According to OFR2, Nb6AlSb in F4_132, #210 (SL with (m, n) = (2, 2)) has a volume of 17.6 Å³ per atom. At the PBEsol level, MoWCr10 in Pmmm, #47 (SL with (m, n) = (1, 1)) shows a volume of 11.9 Å³ per atom. At the PBEsol level, HfFeIr2Co2Ga2 in P-4m2 shows a volume of 13.4 Å³ per atom. According to PBEsol, SnMoO4 in I4_1md, #109 has a volume of 11.8 Å³ per atom. In the lab, VPd3 (I4/mmm) shows a volume of 14.34 Å³/atom (diffraction). At the PBEsol level, D022 VPd3 in I4/mmm shows a volume of 14.0 Å³ per atom. At the r2SCAN level, Ta3Ti3WIr5 in Cmmm, #65 (SL with (m, n) = (2, 2)) shows a volume of 15.5 Å³ per atom. At the r2SCAN level, CaCdP in C2/m, #12 shows a volume of 24.2 Å³ per atom. At the PET-OMAD-S (machine-learned potential) level, TaNbB4 in P6/mmm, #191 (SL with (m, n) = (2, 2)) shows a volume of 9.1 Å³ per atom.